Crystal; Symmetry; Case; Method; Remark; Result; experiment
ordered Pd5Se0.5S3.5; P1; uniaxial strain ε = +1% along [010]; PET-OMat-S (machine-learned potential); -; "energy relative to the unstrained cell 0.341 meV/atom; uniaxial stress, positive in tension 0.664 GPa"; -
Ru2IrCo3Ni2; Pmmm; -1.5% isotropic strain within the (001) plane; PBEsol+SOC; -; "density of states within about 0.2 eV of the Fermi level 1.257 states/eV per atom; largest spin moment on one atom 1.464 μB; largest orbital moment on one atom, in size 0.061 μB"; -
cinnabar-type HgSe; -; +1.2% shear deformation between [11-20] and [1-100]; rev-vdW-DF2; doubtful: two programs disagree under rev-vdW-DF2; hole mass (harmonic mean over directions) 1.550 m_e; unstrained HgSe (zinc blende, F-43m): hole mass = 0.78 m_e
chalcopyrite CuInTe2; -; -1% isotropic strain within the (001) plane; r2SCAN0; -; theoretical smallest direct gap 1.838 eV; unstrained CuInTe2 (I-42d): band gap = 1.0 eV
RbKNaSb; P-6m2; -; DFT (LDA); -; energy of formation -0.46 eV per atom; -
Ca2CrO3Cl; P4/nmm; -; rVV10; -; net moment 0.43 μB per atom; -
MnIrO4; P2/m; -2% isotropic strain within the (100) plane; mBEEF; doubtful; net moment 0.35 μB per atom; -
BaZnGe2O6; R-3; -; rigid-ion Morse (force field); -; lowest optical phonon at the zone centre (negative if imaginary) 58.89 cm⁻¹; -
UNi5; F-43m; -; GAM; -; lowest optical phonon at the zone centre (negative if imaginary) 108.8 cm⁻¹; -
Pd2Ir3Ni2; R3m; on the lattice of Pd2Co3Ni2; DFT-r2SCAN; -; "mean distance to the nearest neighbour 2.488 Å; mean distance from the Ir site to its 12 nearest neighbours 2.581 Å"; -
ordered Cd0.4Hg0.4Zn0.2Se; I-4m2; -; DFT-HSE06; -; theoretical band gap 0.78 eV; -
PtFe6Ni7; P4/mmm; pressurized to 3 GPa; DFT-PBEsol; -; "spin polarisation near the Fermi level -29.77 %; largest spin moment on one atom 2.583 μB"; -
Au3Sn; Pmmn; -; MACE-MPA-0 (machine-learned potential); without LO-TO splitting; top optical phonon 119 cm⁻¹; -
Sn3Ge2Si7; Cm; uniaxial strain ε = +2.4% along [001]; DFT (LDA); -; density of states within about 0.4 eV of the Fermi level 0.137 states/eV per atom; -
Zn2Hg4SSe5; P3m1; -; PET-MAD-S 1.6+D3(BJ) (machine-learned potential); -; "elastic constant C44 13.90 GPa; Poisson's ratio (Hill average) 0.360; longitudinal speed of sound in a polycrystal 3.257 km/s; transverse speed of sound in a polycrystal 1.522 km/s; elastic Debye temperature 171.6 K"; -
SrCaRuH6; F-43m; -; DFT-r2SCAN; -; energy of formation -0.69 eV per atom; -
ZrSc2Ti3Sn3; Amm2; -; PET-MAD-S 1.6 (machine-learned potential); doubtful: it relaxed to a cell whose proportions differ from the given one's by over 8%; lowest optical phonon at the zone centre (negative if imaginary) 87.99 cm⁻¹; -
Ti5In2; C2/m; -3% uniaxial strain along [001]; rMS-RPBEl; -; density of states within about 0.2 eV of the Fermi level 0.980 states/eV per atom; -
HfPtGe; Pnma; -; DFT-HSE06; -; volume 16.8 Å³ per atom; -
BAlN2; Pca21; -3% isotropic strain within the (001) plane; DFT-PBEsol; -; volume 7.5 Å³ per atom; -
La4Au3Ge; Pmm2; -; PET-OMat-S (machine-learned potential); -; energy of formation -0.83 eV per atom; -
CdLa2MnO6; R3; R3 order with 57% unlike pairs; r2SCAN+rVV10; -; net moment 0.30 μB per atom; -
Li3NpO4; Fmmm; -; DFT-PBEsol; -; energy of formation -2.45 eV per atom; -
LaB6; Pm-3m; -; DFT-r2SCAN; -; energy of formation -0.63 eV per atom; formation enthalpy = -400.4 kJ/mol (298 K, solution calorimetry in Pt)
MoTi2SSe5; P3m1; -; r2SCAN+rVV10; -; density of states within about 0.2 eV of the Fermi level 0.285 states/eV per atom; -
ScSe3; Cmcm; uniaxial strain ε = -1.2% along [010]; DFT (LDA); -; density of states within about 0.2 eV of the Fermi level 0.206 states/eV per atom; -
Mg2Zn5S7; R3m; -; PBEsol+D3(BJ); doubtful: it includes the strain energy of another functional's geometry; energy of formation -1.02 eV per atom; -
Fe2Pt2PdMn2Ni; C2/m; -; DFT (LDA); -; net moment 1.80 μB per atom; -
Sr4CaSnS6; C2/m; -; GLLB-SC; doubtful; hole mass (harmonic mean over directions) 2.732 m_e; -
Sn4S6SeTe; R3m; +5.4% shear strain between [11-20] and [0001]; PBE0; -; theoretical smallest direct gap 1.563 eV; -
Hf2Zr2Se7Te; Pm; -; M06-SX; -; theoretical smallest direct gap 0.624 eV; -
alpha-MoB2; P6/mmm; +3% isotropic strain within the (11-20) plane; DFT-PBEsol; -; volume 9.0 Å³ per atom; unstrained MoB2 (P6/mmm): volume = 8.27 Å³/atom (diffraction)